DFT results

MoNb2Al [Immm] by MACE-MPA-0 (machine-learned potential) -> bulk modulus 168 GPa
Ga3Ag4MgCa2 [P-4m2] by PBEsol -> density of states within about 0.2 eV of the Fermi level 0.467 states/eV per atom
Te2AsPCl2 [Cm] by HSE06+D3(BJ) -> lowest optical phonon at the zone centre (negative if imaginary) 28.29 cm⁻¹
CuAlBr4 [I-4], on the lattice of CuGaBr4 by LAK -> theoretical band gap 2.86 eV [experiment: unstrained CuAlBr4 (P-42c): optical gap 4.39 eV (powder, diffuse reflectance onset)]
C5H10N2NiO8 [P-1], under an applied pressure of 4 GPa by r2SCAN+rVV10 (remark: doubtful: the cell may not be fully relaxed; without LO-TO splitting) -> highest zone-center phonon 3581 cm-1
RbCdCl2Br [P4/mmm] by PBEsol -> hole mass (harmonic mean over directions) 0.506 m_e, shear modulus (Hill average) 13.96 GPa, Young's modulus (Hill average) 36.76 GPa, elastic constant C11 62.92 GPa, elastic constant C12 20.90 GPa
Be3MgSe4 [P-43m] by r2SCAN -> volume 19.4 Å³/atom
CdK2SiTe4 [Fmm2] by r2SCAN -> hole mass (harmonic mean over directions) 0.647 m_e, energy relative to the I-42m order with 100% unlike pairs 32.46 meV/atom